First-principles data

As measured, NiMoO4 (C2/m) has a formation enthalpy of -251.3 kcal/mol (298 K). When α-NiMoO4 is calculated with r2SCAN+U+rVV10, the formation energy per atom is -1.72 eV per atom.
When Ca2NbSbO7 (No. 46) is calculated with HSE06, the calculated bandgap energy is 2.79 eV.
We ran HSE06 on ordered Ba0.25Sr0.75BeF4 (No. 1) and found that its calculated bandgap energy is 9.95 eV.
We ran r2SCAN+rVV10 on V10S21 (No. 2) (remark: the magnetic order is undecided) and found that its maximum local moment m_max is 1.82 μB, its saturation magnetic polarisation Js is 0.32 T, its magnitude of the spin polarisation P at the Fermi energy is 100 % and its min(E_non-FM) − EFM is 0.0 meV per magnetic atom.
We ran r2SCAN+rVV10 on a (111)-oriented La3RhC4 surface (No. 12) and found that its γ_surf is 1.03 J/m2.
We ran r2SCAN+rVV10 on Sr4Mg2RuO4 (No. 139) and found that its bulk modulus B is 92 GPa.
We ran r2SCAN on PtTi5O12 (No. 18) and found that its volume per atom is 10.3 A^3/atom.
We ran DD-RSH-CAM with spin-orbit coupling on Al2SbAs (P-4m2) and found that its calculated DD-RSH-CAM direct–fundamental gap difference Eg,dir − Eg is 0.00 eV.
We ran r2SCAN on Ni2Cu3Al3 (No. 224) and found that its shear modulus of elasticity is 60 GPa and its Young's modulus of elasticity is 159 GPa.
When a (010)-oriented In7Ga16SbN24 surface (No. 6) is calculated with r2SCAN, the γ_surf is 1.27 J/m2.
Experimentally, LuTaO4 (P2/c) has a volume of 11.92 Å³/atom (diffraction). We ran r2SCAN on M'-LuTaO4 (P2/c) and found that its volume per atom is 11.9 A^3/atom.
We ran r2SCAN, against HSE06's band edges on the point defect H_i in ordered CuIn0.5Al0.5Se2 (No. 82) and found that its depth of the donor charge transition level from the CBM is 0.47 eV, its deepest defect energy level (above the VBM or below the CBM, whichever is closer) is 0.47 eV, its defect acceptor level above the valence band edge is 1.00 eV and its E_f(H_i⁺, EF = E_VBM) is 0.99 eV.
When KCr2Te4 (No. 59) is calculated with r2SCAN+rVV10, the shear modulus of elasticity is 13 GPa and the Young's modulus of elasticity is 33 GPa.
We ran r2SCAN on a (100)-oriented Zr3H5 surface (No. 12) and found that its γ_surf is 1.55 J/m2.
We ran HSEsol on Ca3TeSeS (No. 44) and found that its calculated bandgap energy is 2.33 eV.
When a (001)-oriented ordered ZrSiTe0.5Se0.5 surface (No. 99) is calculated with r2SCAN (remark: on the Se side of (001), nearest to Se and Zr), the r²SCAN barrier height Eb for dissociative chemisorption of gaseous H2 is 2.07 eV, the r2SCAN saddle-point energy for H2 dissociation is 2.07 eV and the DFT-r2SCAN energy of side-by-side H2 dissociation products is 1.81 eV.